With DFT-PBE, we obtain for CdNi3O4 (space group C2/m) (+2.25% shear strain between [100] and [001]) a density of states within about 0.4 eV of the Fermi level of 0.199 states/eV per atom and a largest spin moment on one atom of 1.550 μB.
With DFT-PBEsol, we obtain for Zr₃VC₄ (space group Pm-3m) (-1% biaxial strain in the (110) plane) a volume of 11.6 Å³/atom.
Experiment gives unstrained SnO2 (P42/mnm) an electron mass of 0.3 m_e (density-of-states). Calculations on rutile SnO₂ (space group P4₂/mnm) (-0.8% biaxial strain in the (001) plane) with DFT-PBE yield a mean electron mass of 0.17 m_e.
Calculations on TiTaCAl (space group R3m) with DFT-PBE yield an energy of formation of -0.62 eV/atom.
With r2SCAN+rVV10, we obtain for ordered Sc₀.₈Ga₀.₂N (space group C2/m) a mean electron mass of 0.33 m_e.
Calculations on In₂CuSn (space group Fm-3m) with DFT-PBE yield a lowest optical phonon at the zone centre (negative if imaginary) of -30.81 cm⁻¹.
With PET-OMat-S (machine-learned potential), we obtain for NiAs-type TiSb a lowest optical phonon at the zone centre (negative if imaginary) of 137.4 cm⁻¹.
Calculations on BaY₂Zr (space group P-6m2) with DFT-r2SCAN yield a density of states within about 0.2 eV of the Fermi level of 1.117 states/eV per atom.
With DFT-PBE, we obtain for TaVZr₂Si₄ (space group Pmmm) (at 2.5 GPa) a calculated band gap of 0.00 eV.
Calculations on ScTiBiAlO6 (space group R3) (-1.6% biaxial strain in the (0001) plane) with DFT-PBEsol yield a strain normal to the (0001) plane of 3.941 %.
With DFT-PBEsol, we obtain for Sr₂CuWO₆ (space group Fm-3m) a density of 7.003 g/cm³, a mean distance to the nearest neighbour of 2.103 Å, a lattice constant a of 7.894 Å and a mean distance from the W site to its 6 nearest neighbours of 1.916 Å.
With MACE-MPA-0 (machine-learned potential), we obtain for ordered Ge₁.₅Si₁.₅N₄ (space group Pm) (+2.4% biaxial strain in the (100) plane, other dimensions held) an energy relative to the unstrained cell of 18.29 meV/atom and a mean in-plane stress, positive in tension of 9.906 GPa.
In experiments on ZrO2 (monoclinic, P21/c), the smallest direct gap is 5.3 eV (electron energy loss spectroscopy). Calculations on ZrO₂ (space group Pca2₁) with TPSS yield a calculated smallest direct gap of 4.160 eV.
Calculations on Ti₃SiO₈ (space group C2/m) (on the lattice of Ge3SiO8) with DFT-PBE yield a calculated smallest direct gap of 1.564 eV.
Calculations on Hf₅NbN₆ (space group C2/m) with DFT-PBEsol yield a density of states within about 0.4 eV of the Fermi level of 0.313 states/eV per atom.
Calculations on Ge9Si7 (space group P3m1) with MACE-MPA-0 (machine-learned potential) yield a volume of 22.1 Å³/atom.
Calculations on Hf₆TaNbC₈ (space group C2/m) (-4.5% biaxial strain in the (001) plane, other dimensions held) with DFT-r2SCAN yield a calculated band gap of 0.00 eV.
Calculations on BaMg2P2 (space group P-3m1) (+2.25% biaxial strain in the (0001) plane, other dimensions held) with DFT-PBEsol yield a mean distance to the nearest neighbour of 2.761 Å, a shortest distance from Ba to its first shell of neighbours of 3.283 Å and a longest distance from Ba to its first shell of neighbours of 3.283 Å.
With CHGNet 0.3.0 (machine-learned potential), we obtain for half-Heusler ZrCoBi (+1.5% biaxial strain in the (110) plane) an energy relative to the unstrained cell of 2.042 meV/atom and a mean in-plane stress, positive in tension of 0.974 GPa.
With DFT-PBEsol, we obtain for RuWCN (space group Pmm2) (on the lattice of TaWCN) a density of states within about 0.2 eV of the Fermi level of 0.886 states/eV per atom and a mean Fermi velocity of 2.770 10⁵ m/s.
Measurements on unstrained BaTiO3 (P4mm) find a smallest direct gap of 3.05 eV (298 K, optical absorption). Calculations on rhombohedral BaTiO₃ (+3% biaxial strain in the (0001) plane) with WC yield a calculated smallest direct gap of 2.928 eV.
With DFT-PBE, we obtain for Hf₄RuN₅ (space group I4/mmm) a density of states within about 0.2 eV of the Fermi level of 0.336 states/eV per atom.
Calculations on a sheet of HfSn₂Se₆ (+1.5% biaxial strain in its plane) with revPBE yield an electron affinity of 5.32 eV.
With r2SCAN+rVV10, we obtain for Ga₄GeTe₇ (space group P-3m1) a density of 6.318 g/cm³, a mean distance to the nearest neighbour of 2.775 Å, a lattice constant a of 4.029 Å, a lattice constant c of 23.27 Å and a mean distance from the Ga site to its 6 nearest neighbours of 2.866 Å.